{"compound": "cubic hafnium oxide", "lab value": "HfO2 (phase not stated): smallest direct gap 5.9 eV", "method": "GGA-PBEsol", "theoretical direct gap Eg,dir [eV]": 3.681}
{"compound": "wurtzite cadmium sulfide", "space_group": "P6_3mc, No. 186", "lab value": "band gap 2.58 eV (at 1.3 K)", "method": "WC", "theoretical direct gap Eg,dir [eV]": 0.949}